Calculated properties

Sr2InNbO6 (space group P21/c) by RPBE (remark: of the electrons alone, at long wavelengths) → optical refractive index 2.18, linear birefringence 0.00942
BaZnP2O7 (space group P-1), after r2SCAN+rVV10 structural relaxation by r2SCAN (remark: of the electrons alone, at long wavelengths) → optical refractive index 1.70, linear birefringence 0.0421
wolframite-type MnMoO4 (space group P2/c) by revPBE+D3 (remark: D3 may have made this false; of the electrons alone, at long wavelengths) → optical refractive index 3.63, linear birefringence 0.886; vs measured: MnMoO4 (C2/m): refractive index = 2.11 (mean index, strongly birefringent)
zinc-blende GaP by r2SCAN (remark: of the electrons alone, at long wavelengths) → optical refractive index 3.06, linear birefringence 0.000; vs measured: refractive index = 3.2 (sphalerite)
periclase (MgO) by PBE0 (remark: of the electrons alone, at long wavelengths) → optical refractive index 1.72, linear birefringence 0.000; vs measured: refractive index = 1.735 (at 589 nm)
Ni3(BO3)2 (space group Pnnm), on the r2SCAN+U structure by r²SCAN+U with independent particles and r²SCAN+U's gap, at 589 nm → optical refractive index 1.98, linear birefringence 0.0460
BaCuB2O5 (space group C2), geometry optimized at the r²SCAN+U level by HSE06 (remark: on the structure from r²SCAN+U, of the electrons alone, at long wavelengths) → optical refractive index 1.71, linear birefringence 0.181
orthorhombic GdAlO3, lattice parameters and atomic positions from r2SCAN+D3 by HSE06 (remark: on the structure from r²SCAN+D3, of the electrons alone, at long wavelengths) → optical refractive index 1.98, linear birefringence 0.0286
olivine LiMnPO4, geometry optimized at the r²SCAN+U level by HSE06 (remark: on the structure from r²SCAN+U, of the electrons alone, at long wavelengths) → optical refractive index 1.67, linear birefringence 0.0142; vs measured: refractive index = 1.669 (lithiophilite, at 589 nm, least principal value), size of the birefringence = 0.014 (lithiophilite, at 589 nm, approximate maximum birefringence)
rock-salt RbI (space group Fm-3m) by revPBE (remark: of the electrons alone, at long wavelengths) → optical refractive index 1.59, linear birefringence 0.000; vs measured: refractive index = 1.6397 (rock-salt, at 656 nm)
BaMgF4 (space group Cmc2_1) by PBE (remark: of the electrons alone, at long wavelengths) → optical refractive index 1.51, linear birefringence 0.0339; vs measured: refractive index = 1.4508 (single crystal, at 532 nm, least principal value, 298 K)
tetragonal ZnF2 by BLYP (remark: of the electrons alone, at long wavelengths) → optical refractive index 1.60, linear birefringence 0.0371; vs measured: refractive index = 1.497 (rutile, single crystal)